## SnZrBa$_2$O$_6$ (No. 225), P = 8 GPa
DFT-PBEsol results
density: 7.066 g/cm3
⟨d$_{NN}$⟩: 2.208 angstrom
shortest interatomic distance involving Sn: 2.035 angstrom

## Be3Cd2Zn2S7 (R3m)
DFT-PBEsol results
density: 3.907 g/cm3
⟨d$_{NN}$⟩: 2.205 angstrom
lattice constant a: 3.703 angstrom
c-axis length: 65.17 angstrom
mean radius of the first coordination shell around the sulfur site: 2.255 angstrom

## Cd5ZnS5Se (P31m)
DFT-r2SCAN results
density: 4.821 g/cm3
⟨d$_{NN}$⟩: 2.468 angstrom
lattice constant a: 7.142 angstrom
c-axis length: 6.759 angstrom
average Zn-site bond length (4 nearest neighbors): 2.385 angstrom

## Mn$_2$SbCl (No. 156)
DFT-PBEsol results
remark: doubtful: the cell's symmetry or starting geometry may have kept it from a lower structure
density: 4.390 g/cm3
⟨d$_{NN}$⟩: 2.599 angstrom
lattice constant a: 4.591 angstrom
c-axis length: 5.533 angstrom
average Sb-site bond length (4 nearest neighbors): 2.692 angstrom

## BiLiPd$_2$ (No. 123), P4/mmm chemical order, 67% hetero-pairs
DFT-PBEsol results
density: 10.63 g/cm3
⟨d$_{NN}$⟩: 2.833 angstrom

## SnHfSrBaO$_6$ (No. 216), +1.5% strain applied along the [110] axis
DFT-PBEsol results
density: 7.359 g/cm3
⟨d$_{NN}$⟩: 2.221 angstrom
shortest bond length from O to its first coordination sphere: 2.047 angstrom
longest O–X distance (X = first-shell neighbor): 2.067 angstrom
strain averaged over the two transverse directions: -0.378 %

## In3AlP3As (P3m1)
DFT-PBEsol results
density: 4.526 g/cm3
⟨d$_{NN}$⟩: 2.490 angstrom
lattice constant a: 4.109 angstrom
c-axis length: 13.54 angstrom
average In-site bond length (4 nearest neighbors): 2.553 angstrom

## Hf3O (P312)
DFT-PBEsol results
density: 13.73 g/cm3
⟨d$_{NN}$⟩: 2.255 angstrom
lattice constant a: 5.523 angstrom
c-axis length: 15.15 angstrom
average Hf-site bond length (2 nearest neighbors): 2.257 angstrom

## CdZn4Te5 (I-4m2)
DFT (LDA) results
density: 5.954 g/cm3
⟨d$_{NN}$⟩: 2.622 angstrom
lattice constant a: 4.299 angstrom
c-axis length: 30.54 angstrom
average Te-site bond length (4 nearest neighbors): 2.638 angstrom

## seifertite (silica)
DFT-r2SCAN results
density: 4.342 g/cm3
⟨d$_{NN}$⟩: 1.765 angstrom
lattice constant a: 4.072 angstrom
b: 5.031 angstrom
c-axis length: 4.486 angstrom
average Si-site bond length (6 nearest neighbors): 1.783 angstrom
expt.: density = 4.3 g/cm³ (seifertite), a = 4.099, b = 5.018, c = 4.547 Å (powder, on the paper's own axes)

## Nb$_3$ZrO$_8$ (No. 10)
DFT-PBEsol results
density: 5.755 g/cm3
⟨d$_{NN}$⟩: 2.023 angstrom
lattice constant a: 4.873 angstrom
b: 3.022 angstrom
c-axis length: 9.756 angstrom
angle β between the conventional lattice vectors a and c: 90.52 °

## AlInAsSb (No. 25)
DFT-PBEsol results
density: 4.930 g/cm3
⟨d$_{NN}$⟩: 2.584 angstrom
lattice constant a: 4.297 angstrom
b: 4.341 angstrom
c-axis length: 6.112 angstrom
average Al-site bond length (4 nearest neighbors): 2.583 angstrom